Measurements on TiO2 (P42/mnm) at ambient pressure find a volume of 10.40 Å³/atom (diffraction). Calculations on TiO$_2$ [Fd$\bar{3}$m] (under 3 GPa) with PBE yield a mean atomic volume of 24.0 Å³/atom. Calculations on Sn$_4$S$_3$Se [Cmmm] ((001)-plane biaxial strain: +2.25%) with LDA yield a mean atomic volume of 24.4 Å³/atom. With LDA, we obtain for Pb$_5$Ge$_2$Si$_5$ [P3m1] (under 2 GPa) a mean atomic volume of 25.2 Å³/atom. With PBEsol, we obtain for MnFePtNi [Pmmm] a mean atomic volume of 12.3 Å³/atom. Calculations on Zn$_3$FeC$_4$ [Immm] (under 12 GPa) with PBE yield a mean atomic volume of 9.5 Å³/atom. With PBEsol, we obtain for NaAsSeTe [P3m1] a mean atomic volume of 33.0 Å³/atom. With MACE-MPA-0 (machine-learned potential), we obtain for CdMgTe$_2$ [P$\bar{4}$m2] a mean atomic volume of 35.7 Å³/atom. With SevenNet-l3i5 (machine-learned potential), we obtain for TiZr$_3$O$_8$ [C222] a mean atomic volume of 14.1 Å³/atom. With MACE-MPA-0 (machine-learned potential), we obtain for FeAu$_2$ScO$_4$ [P$\bar{3}$m1] (remark: not the ground state) a mean atomic volume of 13.6 Å³/atom. With r2SCAN, we obtain for Ga$_4$PBi$_2$Sb [I$\bar{4}$2m] a mean atomic volume of 27.8 Å³/atom. Calculations on ZnCd$_3$S$_4$ [P3m1] ((0001)-plane biaxial strain: -2.4%) with LDA yield a mean atomic volume of 21.8 Å³/atom. Calculations on Mo$_2$WTa$_2$ [Fmmm] with rSCAN yield a mean atomic volume of 16.5 Å³/atom. Calculations on ZnMgO$_2$ [P$\bar{4}$m2] ((001)-plane biaxial strain: -0.5%) with rigid-ion Morse (force field) yield a mean atomic volume of 11.9 Å³/atom. Calculations on ZnMg$_5$O$_6$ [Cmmm] with PBEsol yield a mean atomic volume of 9.4 Å³/atom. Calculations on Ga$_6$P$_5$As [Pmm2] ((100)-plane biaxial strain: -0.8%) with PBE yield a mean atomic volume of 21.0 Å³/atom. With PBE, we obtain for ordered In0.5Ga0.25Al0.25N [P3m1] a mean atomic volume of 13.6 Å³/atom. Calculations on L12 Ni$_3$Au with MACE-MPA-0 (machine-learned potential) yield a mean atomic volume of 12.7 Å³/atom. Calculations on SnGe$_4$Si$_7$ [Cm] (+2.25% [010] uniaxial strain) with PBE yield a mean atomic volume of 22.9 Å³/atom. Calculations on ZnGa2S4 [Aem2] with PET-MAD-S 1.6 (machine-learned potential) yield a mean atomic volume of 21.0 Å³/atom. As measured, WS2 (R3m) at ambient pressure has a volume of 17.74 Å³/atom (diffraction). With PBE+D3(BJ), we obtain for 3R-WS$_2$ [R3m] (under 0.5 GPa) a mean atomic volume of 17.2 Å³/atom. With r2SCAN, we obtain for AlIn$_2$P$_2$Sb [I$\bar{4}$m2] ((001)-plane biaxial strain: -0.75%) a mean atomic volume of 26.3 Å³/atom. With PBE, we obtain for CoTa [P$\bar{6}$m2] a mean atomic volume of 14.6 Å³/atom. Calculations on TiTaW2N4 [P3m1] with PBE yield a mean atomic volume of 12.3 Å³/atom. With PET-OMat-S (machine-learned potential), we obtain for ScBN$_2$ [P3m1] (under 5 GPa) a mean atomic volume of 10.0 Å³/atom.